Simulation summary

Task: estimate the PBEsol result for trigonal Mg-Y-Zn compound Mg2Y3Zn (P-3m1).
Answer: volume 24.7 Å³ per atom

Task: estimate the MACE-MPA-0 (machine-learned potential) result for rhombohedral sodium lithium calcium chloride NaLiCa2Cl6 (R3) (2/2 SL).
Answer: formation energy -2.27 eV per atom

Task: estimate the BEEF-vdW result for hexagonal manganese diboride (MnB2) (P6/mmm) (remark: not the ground state).
Answer: volume 7.6 Å³ per atom
In the lab, it shows a volume of 7.93 Å³/atom (diffraction).

Q: What does PBEsol give for tetragonal Fe-Pd-Ni compound Fe3Pd4Ni (I4/mmm)?
A: The calculated band gap is 0.00 eV.